Be<sub>4</sub>PoSe<sub>3</sub> [P3m1, trigonal]
functional: r2SCAN+rVV10
heat of formation: -0.66 eV atom⁻¹

CuAlSi<sub>2</sub>P<sub>4</sub> [I-4, tetragonal]
functional: r²SCAN
heat of formation: -0.41 eV atom⁻¹

Cu<sub>3</sub>Ga<sub>7</sub>Al<sub>4</sub>(NH<sub>3</sub>)<sub>4</sub>Te<sub>2</sub>Se<sub>16</sub> [C2, monoclinic]
functional: rev-vdW-DF2
heat of formation: -0.52 eV atom⁻¹

Cs<sub>10</sub>LiBiCu<sub>4</sub>Nb<sub>4</sub>Te<sub>20</sub> [C2, monoclinic]
functional: r2SCAN+rVV10
heat of formation: -0.81 eV atom⁻¹

RhSbSe [P2<sub>1</sub>3, cubic]
functional: r2SCAN+rVV10
heat of formation: -0.65 eV atom⁻¹

CaY<sub>4</sub>Pt<sub>3</sub> [I4/mcm, tetragonal]
functional: r²SCAN
heat of formation: -1.02 eV atom⁻¹

Ti<sub>5</sub>N<sub>6</sub> [P-4m2, tetragonal]
functional: r²SCAN
heat of formation: -1.72 eV atom⁻¹

NaLa<sub>6</sub>Hf<sub>10</sub>Se<sub>6</sub>S<sub>20</sub> [C2/m, monoclinic]
functional: r²SCAN
heat of formation: -2.00 eV atom⁻¹

Li<sub>8</sub>Mg<sub>3</sub>Zn<sub>3</sub>S<sub>10</sub> [Pmm2, orthorhombic]
functional: r²SCAN
heat of formation: -1.39 eV atom⁻¹

BaSi [P2<sub>1</sub>2<sub>1</sub>2<sub>1</sub>, orthorhombic]
functional: r2SCANh
heat of formation: -0.48 eV atom⁻¹
experimental value: BaSi (Cmcm): formation enthalpy -100 kJ/mol (give or take 0.03, by Knudsen effusion)

Y2CdGa3Ge [Cmmm]
functional: r²SCAN
heat of formation: -0.51 eV atom⁻¹

Cu5Sn4 [P1]
functional: r²SCAN
heat of formation: 0.04 eV atom⁻¹

ZnMo2O4 [Fd-3m]
functional: HSE
heat of formation: -1.63 eV atom⁻¹

AlTi<sub>3</sub>Sn<sub>7</sub>SbO<sub>16</sub> [C2/m, monoclinic]
functional: r²SCAN
heat of formation: -2.17 eV atom⁻¹

Al8UW11O48 [P2]
functional: r²SCAN
heat of formation: -2.62 eV atom⁻¹

CsTa2WS6 [P63/mcm]
functional: r²SCAN
heat of formation: -1.29 eV atom⁻¹

Mg<sub>3</sub>Si<sub>2</sub>B<sub>14</sub> [Pm, monoclinic]
functional: r2SCAN+rVV10
heat of formation: -0.01 eV atom⁻¹

TiRh2Ga2 [P-3m1]
functional: r²SCAN
heat of formation: -0.67 eV atom⁻¹

Zn4S3Cl2 [Cmc21]
functional: r2SCAN+rVV10
heat of formation: -1.05 eV atom⁻¹

Sc<sub>8</sub>Hf<sub>7</sub>WN<sub>16</sub> [R-3m, rhombohedral]
functional: r²SCAN
heat of formation: -2.00 eV atom⁻¹

Ba<sub>3</sub>Hf<sub>2</sub>TaNbO<sub>12</sub> [Cm, monoclinic]
functional: HSE
heat of formation: -3.22 eV atom⁻¹

BiPtTe [P3m1]
functional: r2SCAN+D4
heat of formation: -0.36 eV atom⁻¹

Ni<sub>15</sub>VSi<sub>8</sub>O<sub>32</sub> [R-3m, rhombohedral]
functional: r2SCAN+U
heat of formation: -2.08 eV atom⁻¹

TiVC<sub>2</sub> [P4/nmm, tetragonal]
functional: r²SCAN
heat of formation: -0.74 eV atom⁻¹

Fe<sub>5</sub>Al<sub>3</sub>B<sub>2</sub> [P4/mbm, tetragonal]
functional: r²SCAN
heat of formation: -0.16 eV atom⁻¹

Mn2FeGaAl2 [C2/m]
functional: r²SCAN
heat of formation: -0.26 eV atom⁻¹

Nb3MoN6 [Pmc21]
functional: r²SCAN
heat of formation: -0.98 eV atom⁻¹

Fe<sub>2</sub>Co<sub>4</sub>NiAl<sub>3</sub> [R-3m, rhombohedral]
functional: r²SCAN
heat of formation: -0.45 eV atom⁻¹

Na<sub>2</sub>GaIO<sub>6</sub> [R3, rhombohedral]
functional: r²SCAN
heat of formation: -1.39 eV atom⁻¹

Ho<sub>2</sub>ScRu<sub>2</sub>Si<sub>3</sub> [C2/m, monoclinic]
functional: r²SCAN
heat of formation: -0.93 eV atom⁻¹

Mg<sub>5</sub>PdCd<sub>4</sub>Si<sub>10</sub>P<sub>20</sub> [I-4, tetragonal]
functional: r²SCAN
heat of formation: -0.40 eV atom⁻¹

Bi<sub>3</sub>Al<sub>3</sub>W<sub>2</sub>Se<sub>13</sub> [P312, trigonal]
functional: HSE06+D3
heat of formation: -0.58 eV atom⁻¹